DFT results

Compound  Space group  System  Functional  Remark  Result  measured
SrMg$_{2}$Sb$_{2}$  P$\bar{3}$m1, No. 164  temperature: 300, grain: 20  PBEsol  -  lattice thermal conductivity along the most conductive direction at 300 K from the Boltzmann transport equation with PBEsol 6.47 W/(m·K); orientation-averaged κ$_{ph}$ at 300 K with all elements monoisotopic, from PBEsol Boltzmann transport 6.51 W/(m·K); relative contribution of four-phonon processes to the scattering of heat-carrying modes at 300 K, from the Boltzmann transport equation with the PBEsol functional 12.6 %; phonon mean free path at 50% cumulative lattice thermal conductivity at 300 K (BTE, PBEsol) 34.6 nm; lattice thermal conductivity along the a axis at 300 K from the Boltzmann transport equation with the PBEsol functional 6.47 W/(m·K); lattice thermal conductivity along the b axis at 300 K from the Boltzmann transport equation with PBEsol 6.47 W/(m·K)  -
thorium(IV) nitride (Th$_{3}$N$_{4}$)  R$\bar{3}$m, No. 166  temperature: 300  PBEsol  -  lattice thermal conductivity along the most conductive direction at 300 K from the Boltzmann transport equation with PBEsol 6.84 W/(m·K); orientation-averaged κ$_{ph}$ at 300 K with all elements monoisotopic, from PBEsol Boltzmann transport 6.21 W/(m·K); relative contribution of four-phonon processes to the scattering of heat-carrying modes at 300 K, from the Boltzmann transport equation with the PBEsol functional 8.0 %; phonon mean free path at 50% cumulative lattice thermal conductivity at 300 K (BTE, PBEsol) 31.6 nm; lattice thermal conductivity along the a axis at 300 K from the Boltzmann transport equation with the PBEsol functional 6.84 W/(m·K); lattice thermal conductivity along the b axis at 300 K from the Boltzmann transport equation with PBEsol 6.84 W/(m·K)  -
gadolinium scandate (GdScO$_{3}$)  Pnma, No. 62  temperature: 300, grain: 20  PBEsol  without scattering by spins  lattice thermal conductivity along the most conductive direction at 300 K from the Boltzmann transport equation with PBEsol 3.48 W/(m·K); orientation-averaged κ$_{ph}$ at 300 K with all elements monoisotopic, from PBEsol Boltzmann transport 3.36 W/(m·K); lattice thermal conductivity along the a axis at 300 K from the Boltzmann transport equation with the PBEsol functional 3.32 W/(m·K); lattice thermal conductivity along the b axis at 300 K from the Boltzmann transport equation with PBEsol 3.19 W/(m·K); lattice thermal conductivity κ$_{l}$ parallel to c at T = 300 K from Boltzmann transport calculations with the PBEsol functional 3.48 W/(m·K)  thermal conductivity 3.5 W/(m K) (350 K, 3-omega)
Cu2MgSiTe4  I-42m  temperature: 300  PBEsol  -  lattice thermal conductivity along the most conductive direction at 300 K from the Boltzmann transport equation with PBEsol 5.27 W/(m·K); orientation-averaged κ$_{ph}$ at 300 K with all elements monoisotopic, from PBEsol Boltzmann transport 4.97 W/(m·K); relative contribution of four-phonon processes to the scattering of heat-carrying modes at 300 K, from the Boltzmann transport equation with the PBEsol functional 19.8 %; phonon mean free path at 50% cumulative lattice thermal conductivity at 300 K (BTE, PBEsol) 85.7 nm; lattice thermal conductivity along the a axis at 300 K from the Boltzmann transport equation with the PBEsol functional 5.27 W/(m·K); lattice thermal conductivity along the b axis at 300 K from the Boltzmann transport equation with PBEsol 5.27 W/(m·K)  -